Simulation summary

1. Zr2CoNaF11 (C2/m, no. 12): r2SCAN+U (remark: the magnetic order is undecided) site magnetic moment (max.) 2.66 μB, μ_0M_s 0.00 T, energy of the lowest non-ferromagnetic order relative to the ferromagnetic state 0.0 meV per magnetic atom
2. AuCdF7 (P-1, no. 2): HSE calculated VBM–CBM gap 3.54 eV
3. Lu2NbO6H (P-1, no. 2), ISPIN = 1: r²SCAN formation energy -3.16 eV per atom
4. Cs4NiPdO4 (C2/m): r2SCAN+rVV10 magnetic moment 0.00 μB per atom
5. Mn2SiON2 (Cmc2_1, no. 36): r2SCAN+rVV10 formation energy -1.28 eV per atom
6. RbCN (Imm2, no. 44), compare: mixture: GGA-PBE V_atom (PBE) 27.42 Å³ per atom, energy of formation calculated with the PBE functional -0.262 eV per atom [experiment: RbCN (Fm-3m): formation enthalpy = -117 kJ/mol (298.15 K)]
7. V3SbH4 (P4/mmm, no. 123): r²SCAN magnetic moment 0.39 μB per atom
8. LuBa2O3F (Pnma, no. 62): an optimally tuned hybrid (PBE-based) short-range HFX fraction α_SR (tuned) 25.0 %, spatial spread of the Wannier orbital on which the hybrid functional is tuned 1.60 Å²
9. L12 Fe3Al (Pm-3m): GGA-PBE magnetic moment 1.72 μB per atom [experiment: Fe3Al (Fm-3m): saturation moment per atom = 1.3 μB]
10. Cs2AuSbBr6 (Fm-3m): r2SCAN+rVV10 volumetric mass density 5.15 g/cc, E_hull (compound itself excluded from the hull) 76 meV atom⁻¹, E_coh per atom 2.83 eV per atom
11. TlK2SbTe4 (I-42m, no. 121): r2SCAN+rVV10 magnetic moment 0.00 μB per atom
12. Ba2Hf3O8 (C2/m): r2SCANh calculated minimum vertical gap between the valence and conduction bands 5.58 eV, calculated SOC-corrected band gap 5.52 eV, volumetric mass density 7.33 g/cc, E_hull (compound itself excluded from the hull) 106 meV atom⁻¹
13. GaAuZr (F-43m, no. 216): r²SCAN calculated minimum vertical gap between the valence and conduction bands 0.88 eV
14. MnUB4 (Pbam, no. 55): r²SCAN (remark: the crystal is unstable) negative of the reaction energy with ice 2.69 eV per molecule
15. Ti2FeIr (Fm-3m): r²SCAN volume per atom 14.2 Å³ per atom
16. germanium arsenide (P6_3mc, no. 186): r2SCAN+D4 volume per atom 23.9 Å³ per atom
17. NaPS3 (P21): HSE calculated VBM–CBM gap 3.82 eV
18. Fe2MoO6 (P42/mmc): GGA-PBE site magnetic moment (max.) 3.14 μB, μ_0M_s 0.00 T, energy of the lowest non-ferromagnetic order relative to the ferromagnetic state -326.8 meV per magnetic atom
19. GdO2H2Cl (P2_1/m, no. 11): GGA-PBE calculated minimum vertical gap between the valence and conduction bands 2.97 eV
20. Mn2LiSe2S (Cc, no. 9): r²SCAN volume per atom 23.1 Å³ per atom
21. VNa2P2 (P-4m2, no. 115): r²SCAN volume per atom 20.5 Å³ per atom
22. Ca3Li4F10 (Immm, no. 71): r²SCAN modulus of rigidity (G) 35 GPa, elastic modulus 88.2 GPa
23. Al5Ru4Co (P4/mmm, no. 123): r²SCAN magnetic moment 0.00 μB per atom
24. ZnMg2N2 (P-3m1, no. 164): r2SCANh calculated VBM–CBM gap 1.98 eV
25. Bi3Au2Pd (Cmcm, no. 63): r²SCAN magnetic moment 0.00 μB per atom
26. NdHg (Pm-3m): r²SCAN volume per atom 27.7 Å³ per atom [experiment: volume = 26.98 Å³/atom (diffraction)]
27. Nb2ZrEu2O10 (C2/c, no. 15): r²SCAN (remark: the magnetic order is undecided) magnetic moment 0.00 μB per atom
28. BaSnF4 (P4/nmm): r2SCAN+rVV10 compression modulus 36 GPa
29. Au2LiI3 (C2/m, no. 12): HSE calculated minimum vertical gap between the valence and conduction bands 3.16 eV
30. dichromium pentoxide (C2/m, no. 12): r2SCAN+U formation energy -1.72 eV per atom
31. Np2Tl2O7 (C2/m, no. 12): r²SCAN volume per atom 17.7 Å³ per atom
32. thallium lead iodide (R-3, no. 148): r²SCAN volumetric mass density 5.57 g/cc, E_hull (compound itself excluded from the hull) 22 meV atom⁻¹, E_coh per atom 2.48 eV per atom [experiment: TlPbI3 (Cmcm): density = 6.44 g/cm³ (X-ray density from unit cell)]